Q: What does vdW-DF2 give for HoAu₂ (I4/mmm)?
A: The formation energy is -0.96 eV/atom.

Task: estimate the MS2 result for Sc₅Pb₃ (P6₃/mcm).
Answer: formation energy -0.55 eV/atom
When Sc5Pb3 (P63/mcm) is measured, the formation enthalpy is -490.4 kJ/mol (high-temperature direct synthesis calorimetry).

Q: What does HSEsol give for α-germanium monoselenide (Pnma)?
A: The formation energy is -0.22 eV/atom.
Experiment gives it a formation enthalpy of -50.3 kJ/mol (298.15 K, fluorine combustion calorimetry).

Q: What does PBE+U give for cubic thallium manganese chloride?
A: The formation energy is -1.46 eV/atom.

Task: estimate the vdW-DF-cx result for InAlP₂ (I4̄2d).
Answer: formation energy -0.40 eV/atom

Task: estimate the HSEsol result for trimanganese tetroxide (I4₁/amd).
Answer: formation energy -2.06 eV/atom
Experimentally, it has a formation enthalpy of -1387.8 kJ/mol (298 K).

Q: What does r2SCAN give for corundum-type Mg4Ta2O9 (P-3c1)?
A: The formation energy is -3.09 eV/atom.

Q: What does PBE+D3 give for BaFeSi₄O₁₀ (P4/ncc) (remark: D3 may have made this false)?
A: The formation energy is -2.65 eV/atom.

Q: What does PBE give for Zr₅Ge₃ (P6₃/mcm)?
A: The formation energy is -0.81 eV/atom.

Task: estimate the HSE06+D3 result for rhombohedral bismuth iodide.
Answer: formation energy -0.47 eV/atom
As measured, it has a formation enthalpy of -151 kJ/mol, or -0.391 eV/atom (298 K).

Q: What does HSE06 give for MoPt2-type VPt₂ (Immm)?
A: The formation energy is -0.72 eV/atom.
Experiment gives VPt2 (Immm) a formation enthalpy of -111.6 kJ/mol (direct synthesis calorimetry at 1473 K).

Q: What does r²SCAN+rVV10 give for TlTaS3 (Pnma)?
A: The formation energy is -0.96 eV/atom.

Q: What does BEEF-vdW, with its ensemble's spread give for zinc blende gallium(III) arsenide (F4̄3m)?
A: The formation energy is -0.35 eV/atom.
When it is measured, the formation enthalpy is -74 kJ/mol (zincblende).

Task: estimate the B3LYP result for NiSO₄·H₂O (C2/c).
Answer: formation energy -1.33 eV/atom

Q: What does BLYP give for tetragonal potassium azide?
A: The formation energy is -0.05 eV/atom.
In the lab, KN3 (I4/mcm) shows a formation enthalpy of -1.7 kJ/mol, or -0.004405 eV/atom (298 K, tabulated standard enthalpy of formation).

Q: What does r²SCAN0 give for europium oxysulfate (C2/c)?
A: The formation energy is -2.63 eV/atom.

Q: What does SCAN give for marcasite-type RuAs2 (Pnnm)?
A: The formation energy is -0.48 eV/atom.

Task: estimate the vdW-DF2 result for C15 NbCr₂ (Fd3̄m).
Answer: formation energy -0.03 eV/atom
In the lab, it shows a formation enthalpy of -5 kcal/mol (298 K).

Q: What does HSE06 give for PbVO2(SeO3)F (Pbca)?
A: The formation energy is -1.72 eV/atom.

Q: What does HSEsol give for α-dibismuth trimolybdenum dodecaoxide?
A: The formation energy is -1.76 eV/atom.

Q: What does BLYP give for FeB-type hafnium monosilicide?
A: The formation energy is -0.57 eV/atom.
Experiment gives it a formation enthalpy of -34 kcal/mol (298 K, listed as formation energy).

Q: What does PBE give for A15 Nb3Ge (Pm-3n)?
A: The formation energy is -0.29 eV/atom.

Task: estimate the r2SCAN result for cotunnite-type PbBr2 (Pnma).
Answer: formation energy -1.07 eV/atom
Experiment gives PbBr2 (Pnma) a formation enthalpy of -278.7 kJ/mol (standard enthalpy quoted from a thermochemical table).

Q: What does PBEsol give for half-Heusler yttrium platinum antimonide?
A: The formation energy is -1.23 eV/atom.